r²SCAN+rVV10, for its lowest face run on monoclinic Y2FeC2 in C2/m finished: surface energy = 1.40 J/m², work function = 2.57 eV
r²SCAN+rVV10 run on K2Ga4O7 in C2/c finished: volume = 15.1 Å³ per atom
r²SCAN+rVV10 run on orthorhombic Ca2Ag5Zn5 in Cmmm finished: density = 6.98 g/cm³, energy above competing phases = 19 meV/atom, cohesive energy = 2.59 eV/atom, states at Fermi level = 0.37 per eV per atom
hybrid DFT (HSE06) run on colquiriite-type LiCaGaF6 finished: calculated least direct gap = 9.29 eV, calculated band gap with spin-orbit coupling = 9.22 eV
r²SCAN, initial state alone run on mullite-type Bi2Al4O9, element: Al finished: mean initial-state estimate of the Al 2p3/2 binding energy = 69.53 eV, range of the initial-state estimates of Al 2p3/2 over the sites = 0.50 eV
DFT (r2SCAN) run on B2 cobalt aluminide, (210)-oriented surface finished: surface energy = 2.67 J/m²
DFT (r2SCAN) run on orthorhombic SrS3 (strontium trisulfide) in Aea2 finished: volume = 25.2 Å³ per atom
hybrid DFT (HSE06) run on HgC3NH10I3 in P21/c finished: calculated band gap = 3.12 eV
the study of a defect (r²SCAN, against HSE06's band edges) run on cubic Bi12SnO20 in I23, lead dopant on a bismuth site (PbBi) finished: defect's formation energy in mid-gap, under the growth that favours it = 0.35 eV
r²SCAN+rVV10 run on orthorhombic HgSnSe in Cmme (remark: with most of the surface rearranged) finished: elongation of the equilibrium shape = 1, flatness of the equilibrium shape = 1.066, share of the equilibrium shape on its main form of face = 24 %, mean surface energy of the equilibrium shape = 0.39 J/m², formation energy of a 5 nm particle = -0.196 eV per atom, sphericity of the equilibrium shape = 0.96
r²SCAN+rVV10 run on monoclinic ordered AgAlTe0.5Se1.5 in C2, (11-1)-oriented surface finished: surface energy = 0.49 J/m²
DFT (r2SCAN) run on tetragonal Ti4NiBi2 in I4/mcm finished: largest atomic moment = 0.47 μB, magnetisation = 0.00 T, size of the spin polarisation at Fermi level = 0.00 %, lead of parallel spins over the best other order = -18 meV per magnetic atom
hybrid DFT (HSE06) run on monoclinic MgTeO4 in P21/c finished: net moment = 0.00 μB per atom
DFT (r2SCAN) run on orthorhombic Sc2Ni3Ge4 in Cmce finished: energy of formation = -0.60 eV per atom
HSEsol run on Eu2Si in Pnma (remark: the magnetic order is undecided) finished: net moment = 0.00 μB per atom
r²SCAN0 run on orthorhombic TlSr23Zr4O32 in Cmmm finished: energy of formation = -3.08 eV per atom
DFT (r2SCAN) run on HfTi2C2 in R-3m finished: bulk modulus = 162 GPa
a hydrogen-like model (on r²SCAN+rVV10's band mass) run on orthorhombic SrCaMgP2 in Cmc21, copper at an interstitial site (Cu_i) (remark: a hydrogen-like estimate) finished: defect's donor level, below the conduction-band bottom = 0.02 eV, defect's deepest level, from the nearer band edge = 0.02 eV
r²SCAN+rVV10 run on tetragonal La2NiGa10 in I4/mmm finished: share of the positive part of the expansion at 300 K that modes with a negative Grüneisen parameter cancel, by r2SCAN = 0.00 %
hybrid DFT (HSE06) run on Sc2SnO5 in C2/c (remark: without LO-TO splitting) finished: top optical phonon = 778 cm⁻¹
DFT (r2SCAN) run on orthorhombic Y2Mo3Si4 in Pnma finished: energy of formation = -0.69 eV per atom
DFT (r2SCAN) run on Sr6Cd5 in Immm finished: shear modulus = 13 GPa, Young's modulus = 33 GPa
hybrid DFT (HSE06) run on triclinic Y7NbSi8O28 in P1 finished: calculated band gap = 2.23 eV
r²SCAN+rVV10 run on orthorhombic ScGa2 in Imma finished: volume = 17.5 Å³ per atom [lab value: volume = 18.06 Å³/atom (diffraction)]